DFT results

r2SCAN+rVV10 run on Al3GaO6 in No. 146 finished: compression modulus = 254 GPa
r2SCAN+rVV10 run on SnMg6Se8 in No. 225 finished: compression modulus = 58 GPa
r2SCAN+U run on Fe4O5 in No. 63 finished: compression modulus = 189 GPa; vs lab value: bulk modulus = 201 GPa (high-pressure Fe4O5, powder, 300 K, synchrotron XRD in diamond-anvil cell)
r²SCAN run on ZnOsNi6 in No. 225 finished: compression modulus = 216 GPa
r2SCAN+rVV10 run on Be2Ge3As2Te in P-4m2 finished: compression modulus = 73 GPa
r²SCAN run on Nb5CrAsTe7 in No. 6 finished: compression modulus = 57 GPa
r²SCAN run on NiCo3 in No. 221 finished: compression modulus = 213 GPa
r²SCAN run on ZrGaAlGe in I-4m2 finished: compression modulus = 110 GPa
r²SCAN run on phenacite-type trigermanium tetranitride finished: compression modulus = 199 GPa; vs lab value: bulk modulus = 218 GPa (β)
r²SCAN run on Hf2Ru5Ga2 in Cmcm finished: compression modulus = 222 GPa
r²SCAN run on Al6Zn3SiP4Se8 in No. 82 finished: compression modulus = 60 GPa
r²SCAN run on LaTmO2Te in I4mm finished: compression modulus = 81 GPa